Q: What does MACE-MPA-0 (machine-learned potential) give for HgCdBeTe3 [P3m1] (remark: without LO-TO splitting)?
A: The highest zone-center phonon frequency is 445 cm-1.

Task: estimate the vdW-DF2 result for MgCdO2 [P4/mmm].
Answer: shear modulus (Hill average) 61.29 GPa, Young's modulus (Hill average) 158.0 GPa, elastic constant C11 218.5 GPa, elastic constant C12 64.59 GPa and elastic constant C13 92.63 GPa

Task: estimate the PBEsol result for RbNa2AsF6 [Fm-3m].
Answer: formation energy -2.27 eV/atom

Task: estimate the HSE03 result for W2Sc2BC2 [P1].
Answer: calculated band gap 0.00 eV

Task: estimate the PBEsol+SOC result for VTiHfTe6 [P3m1].
Answer: density of states within about 0.2 eV of the Fermi level 0.589 states/eV per atom, largest spin moment on one atom 1.412 μB and largest orbital moment on one atom, in size 0.030 μB

Q: What does rVV10 give for W3VSe5Te3 [P3m1]?
A: The density of states within about 0.4 eV of the Fermi level is 0.539 states/eV per atom, the spin polarisation near the Fermi level is 7.90 % and the largest spin moment on one atom is 0.834 μB.

Task: estimate the PBEsol result for CoPd7 [I4/mmm] (remark: not the ground state).
Answer: density 11.79 g/cm³, mean distance to the nearest neighbour 2.714 Å, lattice constant a 5.434 Å, lattice constant c 7.668 Å and mean distance from the Pd site to its 12 nearest neighbours 2.715 Å

Task: estimate the r²SCAN result for Al3Cr [I4/mmm] (+2% [001] uniaxial strain) (remark: not the ground state).
Answer: density of states within about 0.2 eV of the Fermi level 0.311 states/eV per atom, spin polarisation near the Fermi level -14.04 % and largest spin moment on one atom 2.854 μB

Q: What does PBEsol give for PdLaSi2 [Cmcm] (+2.25% (001) biaxial strain)?
A: The volume is 19.6 Å³/atom.

Task: estimate the HSE06 result for PtHf3 [Cmcm] (cell parameters taken from Hf3Co).
Answer: calculated band gap 0.00 eV

Measurements on BaS (Fm-3m) find a refractive index of 2.155 (B1, rock salt, at 589 nm).
Task: estimate the G0W0+BSE result for rock-salt BaS [Fm-3m].
Answer: refractive index at 589 nm with excitons 2.248

Task: estimate the LDA result for Nb2GaC [R3m].
Answer: calculated band gap 0.00 eV

Task: estimate the GLLB-SC result for SnHf2S2Se4 [P3m1] (at 2 GPa).
Answer: calculated band gap 0.87 eV

Task: estimate the PBEsol result for Mn3Fe5 [I4/mmm].
Answer: elastic constant C13 215.1 GPa, elastic constant C33 316.6 GPa, elastic constant C44 170.7 GPa, largest spin moment on one atom 2.124 μB, Poisson's ratio (Hill average) 0.314 and longitudinal speed of sound in a polycrystal 6.714 km/s

Q: What does AM05 give for WMnP2 [P63/mmc] (remark: doubtful)?
A: The spin polarisation near the Fermi level is -13.01 %.

Q: What does EAM (force field) give for Mo7Co6 [R-3m] (+1.5% uniaxial strain along [1-100])?
A: The energy relative to the unstrained cell is 2.348 meV/atom and the uniaxial stress, positive in tension is 3.574 GPa.

In the lab, InPt3 (Cu3Au type, Pm-3m) shows a band gap of 0 eV (a metal, no gap).
Q: What does LDA give for InPt3 [I4/mmm]?
A: The calculated band gap is 0.00 eV.

Task: estimate the r2SCAN+rVV10 result for PbCO3 [Pmmn] (at 4 GPa).
Answer: mean electron effective mass 1.30 m_e

Task: estimate the PET-OMat-S (machine-learned potential) result for Ga2Cu2Ca2Ba [R-3m].
Answer: lowest optical phonon at the zone centre (negative if imaginary) 49.16 cm⁻¹

Task: estimate the PBEsol result for AgZrF6 [Fm-3m].
Answer: density of states within about 0.2 eV of the Fermi level 0.703 states/eV per atom

Q: What does TASK give for PbSr4Se5 [I4/mmm]?
A: The hole mass (harmonic mean over directions) is 0.280 m_e.

Q: What does PET-OMat-S (machine-learned potential) give for AuAg2K3As2 [C2/m] (+1.2% (001) biaxial strain)?
A: The energy relative to the unstrained cell is 0.781 meV/atom and the mean in-plane stress, positive in tension is 0.351 GPa.

Q: What does PBEsol give for Sc2NiGaO6 [R3]?
A: The formation energy is -2.42 eV/atom.

Task: estimate the HSE06+D3(BJ) result for Zr4O4TeS3 [I4mm].
Answer: calculated smallest direct gap 1.749 eV and median energy of the optical transitions 5.727 eV

Q: What does PBEsol give for MoCo4Nb [C2/m]?
A: The volume is 12.1 Å³/atom.

Task: estimate the LAK result for WVTa2C3 [Cm].
Answer: calculated band gap 0.00 eV

Q: What does RS-DDH give for C4H5N3O2 [P1] (at 4.5 GPa)?
A: The calculated smallest direct gap is 4.067 eV.

Task: estimate the MACE-MPA-0 (machine-learned potential) result for Ti3GeN2 [P63/mmc] (-0.75% (11-20) biaxial strain).
Answer: energy relative to the unstrained cell 1.770 meV/atom and mean in-plane stress, positive in tension -3.237 GPa

Q: What does r²SCAN give for CoRb2F4 [I4/mmm] (+1% [110] uniaxial strain) (remark: doubtful)?
A: The calculated band gap is 0.00 eV.

Q: What does PBEsol give for NpPSe [P4/nmm]?
A: The density is 9.820 g/cm³, the mean distance to the nearest neighbour is 2.776 Å, the lattice constant a is 3.805 Å, the lattice constant c is 8.106 Å and the mean distance from the Np site to its 9 nearest neighbours is 2.855 Å.

Experiment gives YOF (R-3m) a volume of 13.10 Å³/atom (diffraction).
Q: What does PBEsol give for YOF [P63/mmc]?
A: The volume is 13.5 Å³/atom.

Q: What does PBEsol give for LiCa [Pm-3m]?
A: The bulk modulus is 17 GPa.